First-principles data

Compound  Symmetry  Case  measured  Method  Relative coherence contribution to the lattice thermal conductivity at 300 K (BTE, machine-learned potential) [%]  Γ_4ph/Γ_total of heat-carrying modes (300 K, BTE, ML potential) [%]  Λ at κ_cum/κ_L = 0.5 (MLP-based phonon BTE, 300 K) [nm]  κ_ph(300 K) along a from Boltzmann transport with a machine-learned force field [W/(m K)]  MLIP-based phonon thermal conductivity in the b direction at 300 K from Boltzmann transport theory [W/(m K)]  Phonon thermal conductivity along the c axis at 300 K from the BTE with an ML potential [W/(m K)]
orthorhombic PbTiO3  Cmc21  temperature: 300  PbTiO3 (P4mm): thermal conductivity = 5.03 W/(m K) (300 K), thermal conductivity = 2 W/(m K) (single crystal)  Boltzmann equation in PET-MAD, on a structure that the potential relaxed and DFT didn't  6.78  9.4  12.1  2.70  2.03  7.16
tetragonal CdSiAs2  I-42d  temperature: 300, grain: 50  -  Boltzmann equation in PET-MAD, on a structure that the potential relaxed and DFT didn't  1.40  13.2  234.5  8.72  8.72  8.17
AlGe2P  Pmm2  temperature: 300  -  Boltzmann equation in PET-MAD, on a structure that the potential relaxed and DFT didn't  1.25  7.5  115.9  30.56  15.73  21.78
Na3Li3As2  Cmce  temperature: 300  -  Boltzmann equation in PET-MAD, on a structure that the potential relaxed and DFT didn't  46.00  20.0  4.6  0.77  0.94  0.87
orthorhombic PbNiO3  Pnma  temperature: 300  -  Boltzmann equation in PET-OMat, on a structure that the potential relaxed and DFT didn't  12.60  6.0  19.8  3.47  1.96  3.16
MgHfSb2O8  Immm  temperature: 300, grain: 20  -  Boltzmann equation in PET-MAD, on a structure that the potential relaxed and DFT didn't  1.18  3.5  75.1  14.34  23.11  26.81
orthorhombic BaCaHgSb2  Cmc21  temperature: 300  -  Boltzmann equation in PET-MAD, on a structure that the potential relaxed and DFT didn't  10.72  8.6  17.9  0.96  0.54  0.76
triclinic Rb2SnTe3  P-1  temperature: 300  -  Boltzmann equation in PET-MAD, on a structure that the potential relaxed and DFT didn't  28.21  13.4  5.5  0.40  0.29  0.32
KTlGeTe3  Pnma  temperature: 300  -  Boltzmann equation in PET-MAD, on a structure that the potential relaxed and DFT didn't  35.80  14.2  15.0  0.28  0.27  0.22
palmierite-type Ba3(PO4)2  -  temperature: 300  -  Boltzmann equation in PET-MAD, on a structure that the potential relaxed and DFT didn't  12.87  13.6  11.8  1.64  1.64  2.15
monoclinic AgCuSiTe3  Cc  temperature: 300  -  Boltzmann equation in PET-MAD, on a structure that the potential relaxed and DFT didn't  6.60  16.6  62.9  1.73  1.35  1.77
rhombohedral LiScPt2Be8  R3m  temperature: 300  -  Boltzmann equation in PET-MAD, on a structure that the potential relaxed and DFT didn't  3.45  9.8  110.4  9.48  9.48  7.46
Ge5Si7As2  P3m1  temperature: 300  -  Boltzmann equation in PET-MAD, on a structure that the potential relaxed and DFT didn't  0.28  9.8  276.6  67.09  67.09  5.52
monoclinic Rb3TlZn6O8  P21  temperature: 300  -  Boltzmann equation in PET-MAD, on a structure that the potential relaxed and DFT didn't  32.46  8.4  8.5  0.94  1.03  1.40
monoclinic CsAlSi7P2  P21/m  temperature: 300  -  Boltzmann equation in PET-MAD, on a structure that the potential relaxed and DFT didn't  2.64  7.0  24.2  13.76  15.77  2.90
trigonal Y2Hf2PO2N2Cl  P-3m1  temperature: 300  -  Boltzmann equation in PET-MAD, on a structure that the potential relaxed and DFT didn't  1.93  6.9  23.1  8.53  8.53  1.79
LiAgCdSnSe4  I-4  temperature: 300  -  Boltzmann equation in PET-MAD, on a structure that the potential relaxed and DFT didn't  5.47  28.7  43.9  1.39  1.39  1.24
LaZnGa2AlP4O  R3m  temperature: 300  -  Boltzmann equation in PET-MAD, on a structure that the potential relaxed and DFT didn't  0.97  5.9  99.8  15.14  15.14  7.29
Mg3CoO4  R-3m  temperature: 300  -  Boltzmann equation in PET-OMat, on a structure that the potential relaxed and DFT didn't  4.00  9.0  14.1  19.24  19.24  10.20
Ag2CdSnS4  I-4  temperature: 300  -  Boltzmann equation in PET-MAD, on a structure that the potential relaxed and DFT didn't  22.15  39.6  9.0  0.52  0.52  0.55
TlCuO  P21/c  temperature: 300  -  Boltzmann equation in PET-MAD, on a structure that the potential relaxed and DFT didn't  35.57  14.7  5.0  0.45  0.43  0.43
hexagonal Ba4Ru2O9  P63/mmc  temperature: 300  -  Boltzmann equation in PET-MAD, on a structure that the potential relaxed and DFT didn't  21.72  11.2  7.6  1.24  1.24  0.97
Sr2SiO4  Pna21  temperature: 300  -  Boltzmann equation in PET-MAD, on a structure that the potential relaxed and DFT didn't  60.00  13.0  2.7  1.04  0.77  0.91
LaBiPtO6  P312  temperature: 300  -  Boltzmann equation in PET-MAD, on a structure that the potential relaxed and DFT didn't  2.08  4.1  26.3  6.11  6.11  4.56